Calculated properties

Task: estimate the DFT (PBEsol) result for C14 TaCr2 (at 5 GPa).
Answer: minimum optical phonon frequency ω_min at the Γ point (imaginary modes negative) 88.30 cm^-1

Q: What does RPBE give for orthorhombic ordered Zr0.5Ti0.5H (#47)?
A: The minimum optical phonon frequency ω_min at the Γ point (imaginary modes negative) is 160.2 cm^-1.

Q: What does r2SCAN meta-GGA give for zincblende gallium nitride?
A: The ΔE relative to the WZ phase is 7.11 meV/atom.

Q: What does r²SCAN0 give for orthorhombic CaMg3H8 (#71) (at 6 GPa)?
A: The calculated band gap is 4.7 eV.

Task: estimate the DFT (PBEsol) result for In3GaP4 (I-43m).
Answer: electronic density of states near the Fermi level (within about 0.2 eV) 0.374 states/eV per atom

Q: What does PBE+D3(BJ) give for In3GaSe3S (P3m1) (at 4 GPa)?
A: The mh* (harmonic average over directions) is 0.242 m0.

Q: What does DFT (PBEsol) give for monoclinic Y3Sc2InN6 (#6) (+1.8% shear deformation between [100] and [010])?
A: The average nearest-neighbour interatomic distance is 2.285 angstrom, the shortest Sc–neighbor distance in the first coordination shell is 2.235 angstrom and the longest Sc bond length in the first coordination shell is 2.374 angstrom.

Q: What does r2SCAN meta-GGA give for TaW4Mo3 (Cmmm) (+2% uniaxial strain along [010])?
A: The a-axis lattice constant is 3.169 angstrom, the b is 4.604 angstrom, the c lattice constant is 17.80 angstrom, the mass density is 15.40 g/cc, the average nearest-neighbour interatomic distance is 2.721 angstrom and the shortest Mo–neighbor distance in the first coordination shell is 2.707 angstrom.

Task: estimate the WC result for tetragonal In2GaN3 (#139) (at the lattice parameters of Sc2GaN3).
Answer: calculated band gap 0.7 eV

Task: estimate the PET-OMat-S (machine-learned potential) result for orthorhombic TiRu2IrO8 (#35) (remark: without LO-TO splitting).
Answer: highest-frequency Γ mode without LO–TO splitting 706 cm^-1

Q: What does DFT (PBE) give for tetragonal Tl2Pb2CrO6 (#139) (at the lattice parameters of Tl2Pb2CuO6)?
A: The electronic density of states near the Fermi level (within about 0.4 eV) is 0.455 states/eV per atom and the electron spin polarization in an energy window around EF is 41.43 %.

Task: estimate the DFT (PBEsol) result for rhombohedral Sc2InAlN4 (#166) (under uniaxial strain of -2% in the [0001] direction).
Answer: V/N 11 A^3/atom

Task: estimate the r2SCAN meta-GGA result for a sheet of In4S3Te3.
Answer: calculated band gap 0.0 eV

Q: What does DFT-LDA give for CeCu3GaAl (P2/m)?
A: The a-axis lattice constant is 4.990 angstrom, the b is 4.095 angstrom, the c lattice constant is 5.068 angstrom, the mass density is 7.742 g/cc, the average nearest-neighbour interatomic distance is 2.557 angstrom and the ∠(a, c) of the conventional cell is 117.7 degrees.

Task: estimate the DFT (PBEsol) result for antifluorite magnesium stannide (remark: without LO-TO splitting).
Answer: highest-frequency Γ mode without LO–TO splitting 217 cm^-1
Experimentally, Mg2Sn (Fm-3m) has a highest zone-centre phonon of 221 cm⁻¹ (antifluorite, ceramic, 300 K, Raman spectroscopy).

Task: estimate the rigid-ion Morse (force field) result for LiNbO3-type manganese metastannate (-4.5% biaxial strain parallel to (0001), zero out-of-plane strain).
Answer: elastic strain energy 65.00 meV/atom and average of the two in-plane principal stresses (tension taken as positive) -21.68 GPa

Task: estimate the DFT (PBEsol) result for CrNiF4 (Cmmm) (remark: not the ground state).
Answer: calculated band gap 0.0 eV

Q: What does DFT (PBE) give for triclinic ordered Sn0.5Si0.5C4 (#1) (P1 ordering, 80% unlike pairs) (remark: doubtful)?
A: The mh* (harmonic average over directions) is 0.715 m0.

Task: estimate the PBE+U result for orthorhombic Eu4GeSiS8 (#26).
Answer: calculated band gap on the k-point mesh, which may exceed the true gap (0 if below 0.1 eV) 1.75 eV

Q: What does PET-OMAD-S+D3(BJ) (machine-learned potential) give for monoclinic ordered Zr0.5Ti0.5I4 (#3)?
A: The G_Hill is 10.75 GPa and the E_VRH is 27.03 GPa.

Task: estimate the PET-OMat-S (machine-learned potential) result for Cu2O (Pn-3m) (remark: without LO-TO splitting).
Answer: highest-frequency Γ mode without LO–TO splitting 618 cm^-1
When Cu2O (Pn-3m) is measured, the highest zone-centre phonon is 605 cm⁻¹ (cuprite, single crystal, infrared reflectance with Kramers-Kronig transformation).

Task: estimate the DFT (PBEsol) result for tetragonal Hf2NS (#123).
Answer: ΔEf -1.4 eV per atom

Q: What does DFT (PBEsol) give for cubic AuSn2 (#225) (at the lattice parameters of PtSn2)?
A: The electronic density of states near the Fermi level (within about 0.2 eV) is 0.489 states/eV per atom, the mean carrier speed at the Fermi energy is 9.940 10⁵ m/s, the free-carrier plasma energy averaged over all directions is 7.921 eV and the direction-averaged resistivity scaling figure of merit (ρ0λ) is 8.437 10⁻¹⁶ Ω m².

Task: estimate the BLYP result for trigonal Ti2VCN2 (#164) (remark: doubtful).
Answer: calculated band gap 0.0 eV

Task: estimate the DFT (PBEsol) result for NbPtNi (Imm2).
Answer: V/N 14 A^3/atom

Q: What does DFT (PBEsol) give for monoclinic PbMg5S3Se3 (#8) (at 8 GPa)?
A: The electron effective mass m* is 1.00 m0.

Task: estimate the MS2 result for a freestanding sheet of ZrPtS2Se2 (uniaxially strained by +3% along a shortest lattice vector) (remark: doubtful).
Answer: ionization energy 6.1 eV

Task: estimate the DFT (PBE) result for HgSnGeO (R3m) (remark: without LO-TO splitting).
Answer: highest-frequency Γ mode without LO–TO splitting 524 cm^-1

Q: What does DFT (PBEsol) give for trigonal lanthanum yttrium oxide (LaYO3) (#156) (under uniaxial strain of +3% in the [11-20] direction)?
A: The calculated band gap is 4.0 eV.

Task: estimate the PBE+SOC result for tetragonal K2HgO2 (#139) (under uniaxial strain of +1% in the [110] direction).
Answer: V/N 21 A^3/atom
When unstrained K2HgO2 (I4/mmm) is measured, the volume is 21.42 Å³/atom (diffraction).

Task: estimate the r2SCAN meta-GGA result for monoclinic ordered ZnS0.75Te0.25 (#8).
Answer: V/N 22 A^3/atom

Task: estimate the Tersoff (force field) result for rhombohedral ordered Ge0.6Si0.4 (#160) ((0001) in-plane biaxial strain of -1.6%).
Answer: V/N 21 A^3/atom